First-principles data

Task: estimate the HSE03 result for the Mg-Zr-Pd compound MgZrPd₂ [#123].
Answer: computed Eg 0.00 eV

Task: estimate the r2SCAN-L result for the Nb-Ni compound NbNi [#123].
Answer: formation enthalpy -0.13 eV/atom
As measured, NbNi (phase not stated) has a formation enthalpy of -45.2 kJ/mol.

Q: What does SevenNet-0 (machine-learned potential) give for ordered TiSi₀.₅Ge₀.₅O₄ [#51]?
A: The formation enthalpy is -2.57 eV/atom.

Q: What does rigid-ion Morse (force field) give for Ca2CoO3 [C2/m] (remark: not the ground state)?
A: The B0 is 125 GPa.

Task: estimate the HSEsol result for NiOF₃ [#12] (remark: doubtful: the run may have ended in a false, metastable or unconverged electronic or spin state).
Answer: magnetic moment per atom 0.40 μB/atom

Task: estimate the WC result for the Ag-Co-Al compound AgCo₃Al₄ [#123].
Answer: DOS near EF (about ±0.2 eV) 0.499 states/eV per atom

Q: What does MACE-MPA-0 (machine-learned potential) give for the chromium nickel arsenide CrNi₆As [#123]?
A: The formation enthalpy is -0.07 eV/atom.

Task: estimate the GGA-PBEsol result for B₅PAs₃Sb [#160].
Answer: softest optical mode frequency at q = 0 (negative if unstable) 81.84 cm-1

Q: What does GGA-PBEsol give for the chromium telluride CrTe₂ [#58] (biaxially strained by +0.5% in the (001) plane) (remark: not the ground state)?
A: The magnetic moment per atom is 0.00 μB/atom.
As measured, unstrained CrTe2 (P-3m1) has a saturation moment per atom of 0.7 μB (magnetisation).

Task: estimate the GGA-PBEsol result for A15 SnTa₃ (+2% axial strain in the [111] direction).
Answer: atomic volume 18.3 Å³/atom
As measured, unstrained SnTa3 (Pm-3n) has a volume of 18.36 Å³/atom (diffraction).

Task: estimate the PET-MAD-S 1.6 (machine-learned potential) result for ordered CaCuP₀.₅As₀.₅ [#187].
Answer: C44 42.05 GPa, Hill-averaged Poisson ratio 0.212, longitudinal wave velocity of the polycrystalline aggregate 5.447 km s⁻¹, aggregate shear-wave velocity VS 3.292 km s⁻¹ and Debye characteristic temperature from elastic data 405.5 K

Task: estimate the LAK result for Mg2AsN3 [Cmc21] (+2.25% shear strain between [100] and [001]).
Answer: 50th-percentile optical transition energy 9.082 eV

Task: estimate the HSE result for the platinum nickel silicide Pt₂NiSi₃ [#160].
Answer: atomic volume 15.2 Å³/atom

Q: What does LDA give for the Mg-Hf-Sc compound Mg₂Hf₂Sc [#139]?
A: The atomic volume is 20.7 Å³/atom.

Task: estimate the r2SCAN+D3(BJ) result for gray As [#166] (+4.5% strain along [112̄0], no Poisson relaxation).
Answer: mean NN distance 2.513 Å, shortest bond length from As to its first coordination sphere 2.513 Å and maximum first-shell bond length around arsenic 2.558 Å

Task: estimate the GGA-PBEsol result for the Mn-Al compound MnAl₃ [#136] (+1.6% biaxial strain in (001), no Poisson relaxation).
Answer: DOS near EF (about ±0.4 eV) 0.383 states/eV per atom, spin polarization ratio near the Fermi energy 19.58 %, max. atomic spin moment ms 0.993 Bohr magnetons, ΔE vs. the undeformed cell 6.147 meV per atom and direction-averaged in-plane stress σip (positive for tension) 3.907 GPa